Simulation summary

Q: What does r2SCAN+rVV10 give for monoclinic PaY2Cs2Se6 (No. 12)?
A: The volume per atom is 35 Å3/atom.

Task: estimate the r2SCAN+U result for trigonal Fe2PbBa3O9 (No. 164).
Answer: volume per atom 13 Å3/atom

Q: What does r2SCAN give for tetragonal RhNiMgSc (No. 99)?
A: The volume per atom is 15 Å3/atom.

Task: estimate the r2SCAN+rVV10 result for monoclinic RbGeH2 (No. 5).
Answer: volume per atom 24 Å3/atom

Task: estimate the r2SCAN+rVV10 result for C5H9O4PS (Pna21).
Answer: volume per atom 9 Å3/atom
In the lab, it shows a volume of 10.00 Å³/atom (292 K, diffraction).

Task: estimate the r2SCAN+U result for cubic MnNa6F8 (No. 225).
Answer: volume per atom 13 Å3/atom

Q: What does r2SCAN+rVV10 give for triclinic In2MnSeS3 (No. 1)?
A: The volume per atom is 25 Å3/atom.

Q: What does r2SCAN give for Sc3RhGaAl2Sn2 (Amm2)?
A: The volume per atom is 19 Å3/atom.

Task: estimate the r2SCAN result for Ag2Au8Ga (C2/m).
Answer: volume per atom 17 Å3/atom

Task: estimate the r2SCAN result for tetragonal PtCaGe2Si (No. 107).
Answer: volume per atom 19 Å3/atom

Task: estimate the r2SCAN result for orthorhombic Ru3NiP2 (No. 26).
Answer: volume per atom 13 Å3/atom

Task: estimate the r2SCAN result for tetragonal Ba5Ge3 (No. 130).
Answer: volume per atom 38 Å3/atom
Experiment gives Ba5Ge3 (P4/ncc) a volume of 37.54 Å³/atom (298 K, diffraction).

Q: What does r2SCAN give for tetragonal Ti3Si (No. 82)?
A: The volume per atom is 16 Å3/atom.

Task: estimate the r2SCAN result for Ce2US6 (Immm).
Answer: volume per atom 23 Å3/atom

Task: estimate the r2SCAN+U result for Rb4CoSi2O7 (P-1).
Answer: volume per atom 19 Å3/atom

Q: What does r2SCAN give for orthorhombic ZnNi3 (No. 59)?
A: The volume per atom is 11 Å3/atom.